Computed values

revTPSS run on ordered Mg0.25Cd0.5Hg0.25S [I-42m, #121] (remark: doubtful: it includes the strain energy of another functional's geometry) finished: E_form = -0.67 eV/atom
revTPSS run on hexagonal NiMg2 (remark: doubtful: it includes the strain energy of another functional's geometry) finished: E_form = -0.10 eV/atom; vs observed: formation enthalpy = -39.7 kJ/mol (by calorimetry)
rev-vdW-DF2 run on ReSnS2Se2 [P-3m1, #164] finished: E_form = -0.21 eV/atom
r2SCAN+SOC run on Hf5WZn2 [I4/mmm] finished: E_form = -0.04 eV/atom
GGA-PBEsol run on AlCr6Si [P4/mmm, #123] (remark: doubtful) finished: E_form = -0.06 eV/atom
LAK run on W2Ti2N3 [I4/mmm, #139] (remark: doubtful: it includes the strain energy of another functional's geometry) finished: E_form = -0.95 eV/atom
SCAN run on K2NiF4-type distrontium ruthenate (remark: doubtful: it includes the strain energy of another functional's geometry) finished: E_form = -2.40 eV/atom
r²SCAN run on Co2PtNi2Al3 [Pmm2] (remark: doubtful: it includes the strain energy of another functional's geometry) finished: E_form = -0.43 eV/atom
PET-MAD-S 1.6 (machine-learned potential) run on SrRa4Te5 [R-3m, #166] finished: E_form = -1.89 eV/atom
PET-OMat-S (machine-learned potential) run on GaTlIr2Fe2Hf2 [P-4m2, #115] finished: E_form = -0.31 eV/atom
GGA-PBEsol run on AlRh2W [P4/mmm, #123] finished: E_form = -0.60 eV/atom
r²SCAN run on Ni3P2 [P-4m2, #115] finished: E_form = -0.40 eV/atom
r2SCAN-L run on V2S3 [R-3c] (remark: doubtful: it includes the strain energy of another functional's geometry) finished: E_form = -1.04 eV/atom
SCAN run on Na2H4InO4Cl [P4/nmm, #129] (remark: doubtful: it includes the strain energy of another functional's geometry) finished: E_form = -1.48 eV/atom
MACE-MPA-0 (machine-learned potential) run on Al5Ta [R32, #155] finished: E_form = -0.20 eV/atom
RPA@PBEsol run on VMo2S4 [C2/m] (remark: doubtful: it includes the strain energy of another functional's geometry) finished: E_form = -0.94 eV/atom
LDA run on Cr3Se4 [R-3, #148] (remark: doubtful: it includes the strain energy of another functional's geometry) finished: E_form = -0.47 eV/atom
r2SCAN+rVV10 run on Pd2PtCoSi5 [P3m1, #156] finished: E_form = -0.26 eV/atom
PET-OMat-S (machine-learned potential) run on NiTi3MoSi7 [Pmm2, #25] finished: E_form = -0.17 eV/atom
SOGGA11 run on MnGe2SeTe2 [I4/mmm, #139] (remark: not the ground state; doubtful: it includes the strain energy of another functional's geometry) finished: E_form = -0.29 eV/atom
MS-B86bl run on WSrF6 [Fm-3m, #225] finished: E_form = -2.66 eV/atom
GGA-PBEsol run on Y2Zn3O6 [R3m, #160] finished: E_form = -2.33 eV/atom
GAM run on ZrNb2MoS8 [Imm2] (remark: doubtful: it includes the strain energy of another functional's geometry) finished: E_form = -0.59 eV/atom
PET-OMAD-S (machine-learned potential) run on HgLi2SiSe4 [Aem2, #39] finished: E_form = -0.71 eV/atom
r2SCAN+rVV10 run on carbon dioxide [Pbcn, #60] (remark: doubtful: it includes the strain energy of another functional's geometry) finished: E_form = -1.34 eV/atom
RPA@r2SCAN run on AlAsS2 [P2/c, #13] (remark: doubtful: it includes the strain energy of another functional's geometry) finished: E_form = -0.74 eV/atom
r2SCAN+rVV10 run on NbMoSe2Te2 [P3m1, #156] finished: E_form = -0.50 eV/atom
mBEEF run on Ni12Hf2Si7 [P-3, #147] (remark: doubtful: it includes the strain energy of another functional's geometry) finished: E_form = -0.61 eV/atom
GGA-PBEsol run on Ta2PbK2O7 [I4/mmm, #139] finished: E_form = -2.47 eV/atom
HSE run on rock-salt niobium carbide [Fm-3m, #225] finished: E_form = -0.70 eV/atom; vs observed: formation enthalpy = -33.7 kcal/mol, or -0.731 eV/atom (B1, 298 K)
optB88-vdW run on Sn2Ti3Zr3Ge [P-62m, #189] (remark: doubtful: it includes the strain energy of another functional's geometry) finished: E_form = -0.54 eV/atom
MS-B86bl run on AlNiCoNb [P-43m, #215] (remark: doubtful: it includes the strain energy of another functional's geometry) finished: E_form = -0.48 eV/atom